| compound | space group | case | observed | theory | result |
|---|---|---|---|---|---|
| orthorhombic Ga3PAsSb | Imm2 | - | - | DFT-r2SCAN | lattice parameter a 4.068 Å; b lattice parameter 4.069 Å; length of lattice vector c 17.23 Å; mass density 5.085 g cm⁻³; ⟨dNN⟩ 2.462 Å |
| tetragonal SrFeRhP2 | I-4m2 | - | - | DFT-r2SCAN | lattice parameter a 3.860 Å; length of lattice vector c 11.78 Å; mass density 5.834 g cm⁻³; ⟨dNN⟩ 2.462 Å |
| cubic NaYRuH6 | F-43m | under biaxial strain of -2.4% in the (111) plane | - | DFT-r2SCAN | lattice parameter a 6.918 Å; mass density 4.399 g cm⁻³; ⟨dNN⟩ 1.853 Å; d_min(Na–first shell) 2.414 Å; d_max from Na to its first coordination shell 2.482 Å; lattice strain perpendicular to the (111) planes 1.474 % |
| zircon-type LuVO4 | I41/amd | - | a = 7.024, c = 6.229 Å (single crystal, 296 K, single-crystal XRD), density = 6.266 g/cm³ (zircon-type, single crystal, 296 K, X-ray density, single-crystal X-ray diffraction) | DFT-HSE06 | lattice parameter a 7.036 Å; length of lattice vector c 6.210 Å; mass density 6.264 g cm⁻³; ⟨dNN⟩ 1.789 Å; d_min(Lu–first shell) 2.264 Å; d_max from Lu to its first coordination shell 2.407 Å |
| tetragonal AgPbSeF | P4/nmm | - | - | DFT-r2SCAN | lattice parameter a 4.127 Å; length of lattice vector c 9.525 Å; mass density 8.454 g cm⁻³; ⟨dNN⟩ 2.665 Å; d_min(F–first shell) 2.545 Å; d_max from F to its first coordination shell 2.545 Å |
| trigonal CdIr2Sn2 | P-3m1 | under biaxial strain of +1% in the (0001) plane | - | DFT-r2SCAN | lattice parameter a 4.560 Å; length of lattice vector c 5.439 Å; mass density 12.45 g cm⁻³; ⟨dNN⟩ 2.683 Å; d_min(Ir–first shell) 2.651 Å; d_max from Ir to its first coordination shell 2.808 Å |
| Na2Al2Po3Te | Fmm2 | - | - | DFT-HSE06 | lattice parameter a 6.971 Å; b lattice parameter 11.92 Å; length of lattice vector c 11.89 Å; mass density 5.745 g cm⁻³; ⟨dNN⟩ 2.891 Å; avg. distance from Na to its 10 NNs 3.548 Å |
| trigonal NbTi3Sb2P2 | P3m1 | +3% [0001] uniaxial strain | - | DFT-r2SCAN | lattice parameter a 3.621 Å; length of lattice vector c 12.94 Å; mass density 6.123 g cm⁻³; ⟨dNN⟩ 2.549 Å; d_min(P–first shell) 2.428 Å; d_max from P to its first coordination shell 2.480 Å |
| rhombohedral Na4ZnAs2 | R-3m | under biaxial strain of -2.4% in the (0001) plane | - | DFT-HSE06 | lattice parameter a 4.985 Å; length of lattice vector c 25.49 Å; mass density 2.789 g cm⁻³; ⟨dNN⟩ 2.685 Å; d_min(As–first shell) 2.301 Å; d_max from As to its first coordination shell 2.301 Å |
| rhombohedral CdS | R3m | - | CdS (wurtzite, zincblende): density = 4.82 g/cm³ (300 K) | DFT-r2SCAN | lattice parameter a 4.161 Å; length of lattice vector c 30.48 Å; mass density 4.724 g cm⁻³; ⟨dNN⟩ 2.544 Å |
| BiAlO3 | P4mm | - | BiAlO3 (perovskite, R3c): density = 8.201 g/cm³ (from unit-cell volume) | DFT-r2SCAN | lattice parameter a 3.624 Å; length of lattice vector c 4.497 Å; mass density 7.984 g cm⁻³; ⟨dNN⟩ 1.925 Å; avg. distance from Bi to its 4 NNs 2.322 Å |
| orthorhombic B3P2Sb | Imm2 | - | - | DFT-PBEsol | lattice parameter a 3.348 Å; b lattice parameter 10.06 Å; length of lattice vector c 4.762 Å; mass density 4.478 g cm⁻³; ⟨dNN⟩ 1.994 Å; d_min(B–first shell) 1.948 Å |